DFT results

HfZrGeSiO8 in I-4 by LAK (remark: doubtful: it includes the strain energy of another functional's geometry) => energy relative to the composition-weighted average of Zr2GeSiO8 and Hf2GeSiO8 in their I-4 forms 1.075 meV atom⁻¹
hcp technetium, (10-10) face, 14.1 Å thin film by PBEsol => E_surf 2.9 J m⁻²
MnCo3 in #47 by MEAM (force field) => lowest optical-branch frequency at the BZ center (negative for an imaginary mode) 131.7 1/cm
LiAgCl2 in #160, point defect Te_{Cl} (next to 1 Ag and 3 Li), substitution level 1/14 by LDA => computed widest DOS gap near the Fermi level E_F 1.777 eV, computed HOMO-LUMO gap 0.000 eV
HfZrNbN3 in Imm2 by PBEsol => density of states within about 0.2 eV of the Fermi energy 0.318 states/eV per atom
double perovskite Sr2ZnMoO6 in #87, point defect W_{Mo}, substitution level 1/4 by r²SCAN (remark: doubtful) => ΔE_sub -1.2 eV
anduoite (ruthenium diarsenide), (010) face, 12.3 Å thin film by r²SCAN => ionization potential 5.3 eV
Ag2CuSn in #31, (100) face, 4.7 Å thin film by r²SCAN => density of states within about 0.2 eV of the Fermi energy 0.521 states/eV per atom
LiGaSiO4 in #12, neutral point defect V_{O} (4-fold site), 28-atom simulation cell by PBEsol => computed widest DOS gap near the Fermi level E_F 2.559 eV, computed HOMO-LUMO gap 2.559 eV
Ca4Te3Se in Pm-3m, Bi substituting for Ca (next to 2 Se and 4 Te), 6.25% Bi by RPBE (remark: doubtful) => net spin magnetisation per cell 1 μ_B
cubic strontium stannate by PBE => atomic volume 14 A^3/atom; vs measured: SrSnO3 (Pnma): volume 13.13 Å³/atom (diffraction)
ZrTa3C4 in #11 by PBE => atomic volume 12 A^3/atom
SnSi2Ge3 in Imm2, (010) surface, 18.0 Å film, hydrogen-capped by SCAN => ionization potential 4.2 eV
WGeSi in #107 by PBEsol => a 3.253 angstrom, c-axis lattice parameter 7.999 angstrom
La2AuAgAl6 in #35, point defect Cd_{Al} (next to 1 Ag and 4 Al), substitution level 1/18 by PBEsol => ΔE_sub 0.6 eV
Ni3Ru5Ge2Si2 in Pm by PBE (remark: doubtful: it includes the strain energy of another functional's geometry) => energy relative to the composition-weighted average of Ni4GeSi and Ru4GeSi in their Pmn21 forms 27.68 meV atom⁻¹
MgMnF4 in #65, neutral point defect V_{F} (next to 1 Mg and 2 Mn), 24-atom simulation cell by HSE06 => computed HOMO-LUMO gap 1.587 eV, net spin magnetisation per cell 19 μ_B, highest spin moment of any atom 4.660 μ_B
TiSn2O6 in #5 by TPSS (remark: doubtful: it includes the strain energy of another functional's geometry) => E_form -2.1 eV per atom
YPtGa3 in I-4m2, neutral O interstitial, 25-atom cell by PBE => density of states within about 0.4 eV of the Fermi energy 0.358 states/eV per atom
tetragonal YBa2Cu3O6 by PBE => a 3.873 angstrom, c-axis lattice parameter 12.15 angstrom, density ρ 5.924 g/cc, average nearest-neighbor distance 2.091 angstrom, minimum interatomic distance 1.808 angstrom; vs measured: a = 3.857, c = 11.819 Å (tetragonal), density 6.19 g/cm³ (tetragonal oxygen-defect perovskite, single crystal, X-ray density from cell, single-crystal X-ray diffraction)
AgAl6 in C2/m, Zn substituting for Ag, 1 in 4 by LDA (remark: doubtful: it includes the strain energy of another functional's geometry) => ΔE_sub 0.1 eV
ScAsSe2Te in #160, sheet, 3-layer by PBE+D3(BJ) => cleavage energy 0.9 J m⁻²
wurtzite cuprous chloride, (11-20) face, 3.7 Å thin film by PBEsol => average nearest-neighbor distance 2.203 angstrom, slab thickness between the outermost nuclei 2.166 angstrom, minimum interatomic distance 2.203 angstrom
Bi2O2Se in I4/mmm, (101) surface, 3.7 Å film by revPBE+D3(BJ) => ionization potential 4.7 eV; vs measured: Bi2O2Se (I4/mmm): ionisation energy 5.1 eV (n-type, valence band level)
SiC7 in #111, neutral point defect H_{i}, +0.8% biaxial (001) strain, 32-atom supercell, C-rich conditions by PBE => defect formation enthalpy ΔH_f 2.6 eV
NiCu2Zn in P4/mmm, neutral Zn-on-Ni antisite, 32-atom cell, from the pure elements by r²SCAN => defect formation enthalpy ΔH_f 0.3 eV
SnSi7 in #156, neutral point defect V_{Si} (site 3 of 7), 32-atom simulation cell by PBEsol => average nearest-neighbor outward relaxation at the defect site -0.216 angstrom, maximum host-atom displacement Δr_max 0.361 angstrom
In4Sb3As in #215 by PBE => energy relative to the composition-weighted average of InAs and InSb in their F-43m forms 15.01 meV atom⁻¹
Ta5Ge3 in #69, point defect In_{Ge} (9-fold site), substitution level 1/12 by PET-OMAD-S (machine-learned potential) => ΔE_sub 2.3 eV
NbSnSe2S2 in #10 by PBE+D3(BJ) => E_form -0.6 eV per atom
CaHgF4 in #65 by PBE+D3 => atomic volume 17 A^3/atom
rock-salt titanium mononitride, (001) face, 8.4 Å thin film by PBEsol => work function φ 2.8 eV; vs measured: TiN (Fm-3m): work function 4.6 eV